- SrAu₂ZnSn (No. 5): PET-OMat-S (machine-learned potential) cell volume per atom 24.1 Å3/atom
- Mn₂AlGaGe₂ (No. 74), spin-polarized, FM: PBEsol net magnetization 0.55 μ_B/atom
- Co₅Fe (No. 65): HSE06 cell volume per atom 11.6 Å3/atom
- Ba₂Fe₂O₇ (No. 227): PBEsol cell volume per atom 12.8 Å3/atom
- Mo₄Cr₃WMn₄Si₄ (No. 215): TM (remark: doubtful: it includes the strain energy of another functional's geometry) enthalpy of formation -0.18 eV/atom
- V₅W₂Cr (No. 139), 3 GPa: PBEsol cell volume per atom 13.2 Å3/atom
- SnNi2SeS2 (C2/m): r2SCAN-L (remark: doubtful: it includes the strain energy of another functional's geometry) enthalpy of formation -0.39 eV/atom
- BaZrV₂O₈ (No. 164): PET-OMat-S (machine-learned potential) cell volume per atom 17.5 Å3/atom
- AgSe (No. 87): SCAN computed E_gap 0.00 eV
- Zr₃NbGa₂C₂ (No. 164): PBEsol cell volume per atom 15.9 Å3/atom
- orthorhombic inverse perovskite Ca₃SiO (No. 62), 1.5 GPa: r2SCAN cell volume per atom 20.4 Å3/atom; vs measured: Ca3SiO (Pnma) at ambient pressure: volume 20.98 Å³/atom (diffraction)
- HfMoSn2S8 (C2/m): MACE-MPA-0 (machine-learned potential) cell volume per atom 23.0 Å3/atom
- HfTaV₂O₆ (No. 146), 5 GPa: HSE06 net magnetization 0.10 μ_B/atom
- Cs2ThBr6 (Fm-3m): HSE06 cell volume per atom 42.2 Å3/atom
- SrMg2Cu (Cmcm): BEEF-vdW enthalpy of formation -0.13 eV/atom
- Ru₂PdNi₃GeSi₂ (No. 40), 6 GPa: PBEsol cell volume per atom 12.0 Å3/atom
- Pb₃HgTe₄ (No. 123), 6 GPa: PET-MAD-S 1.6 (machine-learned potential) cell volume per atom 29.9 Å3/atom
- MnRu5 (Amm2), on the lattice of MnFe5: PBEsol average nearest-neighbor distance ⟨dNN⟩ 2.376 Å, average of the 12 shortest interatomic distances from the Ru site 2.414 Å
- ZrPt₆Ag (No. 123), biaxially strained by +2.4% in the (001) plane, cell otherwise fixed: HSE06 computed E_gap 0.00 eV
- SiO₂ (No. 40): r2SCAN absorption edge at α = 10 μm⁻¹ 8.495 eV, power reflection coefficient at 589 nm 3.506 %, refractive index at 589 nm 1.461, absorption index k at 589 nm 0.000, refractive index at 193 nm 1.574, absorption index k at 193 nm 0.000; vs measured: SiO2 (amorphous): refractive index 1.46 (infrared)
- CoRu₅Sn₆ (No. 12), +2.4% isotropic strain within the (001) plane: r2SCAN highest spin magnetic moment among all atomic sites 1.903 Bohr magnetons
- HfPdSb (No. 189), biaxially strained by +1% in the (0001) plane, cell otherwise fixed: rMS-RPBEl computed E_gap 0.00 eV
- TiAlMo12 (P2/m), at 6 GPa: PET-OMAD-S (machine-learned potential) cell volume per atom 14.9 Å3/atom
- Cr₅Co (No. 65): r2SCAN (remark: doubtful: it includes the strain energy of another functional's geometry) enthalpy of formation 0.15 eV/atom